rock-salt CsF (Fm-3m) | HSE06 | calculated VBM–CBM gap: 7.38 eV; vs experiment: band gap = 9.8 eV (rock salt, mostly low-temperature values)
ordered Ga0.5In0.5N (Pmn21), Pm configuration, 50% heteroatomic pairs | revPBE | calculated VBM–CBM gap: 0.62 eV; vs experiment: Ga0.5In0.5N (alloy, wurtzite, P63mc): band gap = 1.75 eV (film, 295 K, optical absorption)
ordered Sn0.5Si0.5O2 (Cmmm), +1.5% (001) biaxial strain, out-of-plane dimension fixed | PBEsol+D3(BJ) | calculated VBM–CBM gap: 1.41 eV
ordered PbS0.75Se0.25 (P2/c) | optB86b-vdW | calculated VBM–CBM gap: 0.45 eV
cubic SrHfO3 (Pm-3m) | GW (G₀W₀@LDA) | calculated VBM–CBM gap: 5.79 eV; vs experiment: band gap = 6.1 eV (cubic perovskite)
Nb4MnC2S4 (P2/m), +3% [100] uniaxial strain | WC | calculated VBM–CBM gap: 0.00 eV
LaPt5 (P6/mmm), shear strain of +3.6% between the [1-100] and [11-20] directions | PBE+SOC | calculated VBM–CBM gap: 0.00 eV; vs experiment: unstrained LaPt5 (CaCu5 type, P6/mmm): band gap = 0 eV (a metal, no gap)
Tl2SiF6 (Fm-3m), -2% biaxial strain in the (111) plane | HSE06@PBE | calculated VBM–CBM gap: 6.00 eV
Pt6Au5Zn (P-6m2) | PW91 | calculated VBM–CBM gap: 0.00 eV
YScAl2N4 (Cmmm) | r²SCAN | calculated VBM–CBM gap: 1.29 eV
LaLuAl2O6 (R32), +2% [0001] uniaxial strain | GGA-PBEsol | calculated VBM–CBM gap: 4.81 eV
ScYAl2O6 (R32) | GGA-PBE | calculated VBM–CBM gap: 4.07 eV
ordered W0.5Mo0.5Te2 (P-3m1) | vdW-DF2 | calculated VBM–CBM gap: 0.58 eV
ordered LiTa0.5Nb0.5O3 (R3), -2.25% (11-20) biaxial strain, out-of-plane dimension fixed | vdW-DF-cx | calculated VBM–CBM gap: 3.52 eV
ScInAl2O6 (R3) | HSE06 | calculated VBM–CBM gap: 5.24 eV
ordered Hf0.5Zr0.5O2 (P-4m2), -2.25% (001) biaxial strain, out-of-plane dimension fixed | GGA-PBE | calculated VBM–CBM gap: 4.39 eV
MgZnAsF (P-6m2) | HSE06 | calculated VBM–CBM gap: 0.79 eV
SrCu2O3 (Cmmm), -3.6% biaxial strain in the (010) plane | GGA-PBE | calculated VBM–CBM gap: 0.00 eV
RuCoNiSi6 (P3m1), +2% [1-100] uniaxial strain | GGA-PBEsol | calculated VBM–CBM gap: 0.00 eV
Ni6InAs (P4/mmm) | GGA-PBE | calculated VBM–CBM gap: 0.00 eV
m-Li2ZrO3 | mBJ | calculated VBM–CBM gap: 4.97 eV; vs experiment: smallest direct gap = 5.5 eV (powder, UV-vis diffuse reflectance)
ZrMoN2 (P-3m1), +1.5% biaxial strain in the (11-20) plane, other dimensions held | GGA-PBE | calculated VBM–CBM gap: 0.00 eV
Cu2ZnSnS4 (I-4) | SCAN | calculated VBM–CBM gap: 0.42 eV
Co2PtSi6 (P-3m1) | WC | calculated VBM–CBM gap: 0.00 eV